DFT results

Task: estimate the rigid-ion Morse (force field) result for MgZn2O3 (magnesium zinc oxide) (P-3m1).
Answer: energy relative to the C2/m order with 50% unlike pairs -0.743 meV/atom

Task: estimate the HSE06@PBE result for Ge3Si3N8 (C2) (+2.4% biaxial strain in the (010) plane, other dimensions held).
Answer: theoretical band gap 3.6 eV

Task: estimate the GGA-PBEsol result for rutile NiF2 (P42/mnm) (-1.2% biaxial strain in the (001) plane).
Answer: volume 11 Å³/atom
In the lab, unstrained NiF2 (P42/mnm) shows a volume of 11.11 Å³/atom (diffraction).

Task: estimate the LDA result for CdPbSe2 (cadmium lead selenide) (R-3m) (remark: doubtful: the gap is so narrow that the bands may be inverted).
Answer: hole mass (harmonic mean over directions) 0.370 m_e